Simulation summary

- TaSiGe2 [P-4m2, tetragonal]: PBEsol volume 23 Å³ per atom
- CdMnVO4 [Cmcm, orthorhombic]: r2SCAN largest spin moment on one atom 4.400 μB
- PbCaZrTiO6 [F-43m, cubic]: PBE lattice constant a 8.087 Å, density 6.057 g/cm³, mean distance to the nearest neighbour 2.154 Å
- AuAlO2 [P3m1]: PBE+D3(BJ) (remark: doubtful) density of states within about 0.2 eV of the Fermi level 0.495 states/eV per atom
- SbNbS4 [P-6m2, hexagonal]: PBE+D3(BJ) (remark: without LO-TO splitting) highest zone-center phonon 377 cm⁻¹
- Li2InSb [P4/mmm, tetragonal], (001) in-plane biaxial strain of +1.6%: PBEsol (remark: doubtful: the k-mesh, or the interpolation on it, may be too coarse) energy relative to the unstrained cell 2.212 meV/atom, mean in-plane stress, positive in tension 1.299 GPa
- CuBr2 (cupric bromide) [C2/m, monoclinic], at 3 GPa: rVV10 lattice constant a 6.886 Å, lattice constant b 3.543 Å, lattice constant c 5.665 Å, density 5.431 g/cm³, mean distance to the nearest neighbour 2.444 Å, mean distance from the Cu site to its 4 nearest neighbours 2.444 Å; vs measured: CuBr2 (C2/m): a = 7.21, b = 3.47, c = 7.05 Å (on the paper's own axes); CuBr2 (C2/m) at ambient pressure: density = 4.71 g/cm³ (293 K)
- NbAl2 [Fm-3m, cubic]: RPBE (remark: doubtful) mean Fermi velocity 3.779 10⁵ m/s
- La2TiGaO6 [P4/mmm, tetragonal], at 5 GPa: CHGNet 0.3.0 (machine-learned potential) volume 12 Å³ per atom
- AuScH4 [Cmmm, orthorhombic]: PBE+D3(BJ) density of states within about 0.2 eV of the Fermi level 0.129 states/eV per atom
- ordered Sc0.25Ga0.25Al0.5N [Pm, monoclinic], (010) in-plane biaxial strain of +4.5%: revPBE (remark: doubtful) hole mass (harmonic mean over directions) 1.290 m_e
- WMoCuAl5 [P4/mmm, tetragonal], (001) in-plane biaxial strain of -0.8%: PW91 (remark: doubtful) density of states within about 0.2 eV of the Fermi level 0.128 states/eV per atom
- C15 ZrMo2 [Fd-3m, cubic], (001) in-plane biaxial strain of +1.6%: r2SCAN volume 18 Å³ per atom; vs measured: unstrained ZrMo2 (Fd-3m): volume = 17.92 Å³/atom (diffraction)
- corundum-type indium sesquioxide, at 2 GPa: MACE-MPA-0 (machine-learned potential) volume 13 Å³ per atom; vs measured: In2O3 (R-3c) at ambient pressure: volume = 12.61 Å³/atom (diffraction)
- ordered Sn0.5Ge0.25Si0.25 [P3m1, trigonal], uniaxial strain ε = +2% along [0001]: PBE mean transverse strain -0.595 %
- ordered Mo0.75W0.25S2 [Imm2, orthorhombic]: GFN1-xTB (tight binding) (remark: doubtful: it relaxed to a cell whose proportions differ from the given one's by over 8%) lowest optical phonon at the zone centre (negative if imaginary) 21.61 cm⁻¹
- TiNbGeSi3 [C222, orthorhombic], at the lattice parameters of TiZrGeSi3: r2SCAN+rVV10 calculated band gap 0.0 eV
- rocksalt yttrium mononitride [Fm-3m, cubic], (001) in-plane biaxial strain of +0.8%: PBE0 calculated band gap 1.8 eV; vs measured: unstrained YN (Fm-3m): band gap = 1.5 eV
- hcp Ir [P63/mmc], -3% biaxial strain in the (0001) plane: SevenNet-0 (machine-learned potential) lowest optical phonon at the zone centre (negative if imaginary) 52.32 cm⁻¹
- B2NP [P-6m2], at 6 GPa: r2SCAN+rVV10 electron effective mass 0.11 electron masses
- Hf3Ge3N8 [R3, rhombohedral]: rev-vdW-DF2 (remark: doubtful: it includes the strain energy of another functional's geometry) formation energy -0.8 eV per atom
- Fe2Co3Ag3 [P4mm, tetragonal]: EAM (force field) bulk modulus 138 GPa
- HfTiVN3 [C2]: LAK density of states within about 0.4 eV of the Fermi level 0.365 states/eV per atom, spin polarisation near the Fermi level 5.87 %, largest spin moment on one atom 1.881 μB
- CSi2O6 [C2, monoclinic]: r2SCAN volume 10 Å³ per atom